Simulation summary

RuOCl2 [Immm] by r2SCAN+rVV10 and HSE06 → total (electronic + ionic) dielectric constant 24.6
Ca₂TaWN₅ [#36] by r²SCAN → total (electronic + ionic) dielectric constant 31.7
TbMoO₄F [#14] by r²SCAN → total (electronic + ionic) dielectric constant 9.8
VO(PO4) [P4/n] by r2SCAN and r2SCAN+rVV10 → total (electronic + ionic) dielectric constant 12.2
cubic double perovskite Ba₂ZnUO₆ by r²SCAN (remark: has imaginary modes) → total (electronic + ionic) dielectric constant 21.5
19H-SiC [P3m1] by r²SCAN → total (electronic + ionic) dielectric constant 9.9; vs expt.: SiC (phase not stated): static permittivity = 9.72 (single crystal, infrared Lorentz oscillator parameter)
Ta₂O₅ [#12] by r²SCAN → total (electronic + ionic) dielectric constant 37.3; vs expt.: Ta2O5 (phase not stated): static permittivity = 25 (bulk material)
AlVF5 [Immm] by r2SCAN+U and HSE06 → total (electronic + ionic) dielectric constant 4.9
smirnite (Bi₂O₂(TeO₃)) by r2SCAN and r2SCAN+rVV10 → total (electronic + ionic) dielectric constant 31.3; vs expt.: static permittivity = 36 (single crystal, along c, 295 K, AC dielectric measurement)
beta-Dy₂B₄O₉ by r²SCAN → total (electronic + ionic) dielectric constant 11.1
MgO [Pm-3m] by r²SCAN → total (electronic + ionic) dielectric constant 92.6; vs expt.: MgO (periclase, Fm-3m): static permittivity = 9.7 (at 1 MHz)
antiperovskite Ca₃BiN by r²SCAN → total (electronic + ionic) dielectric constant 24.1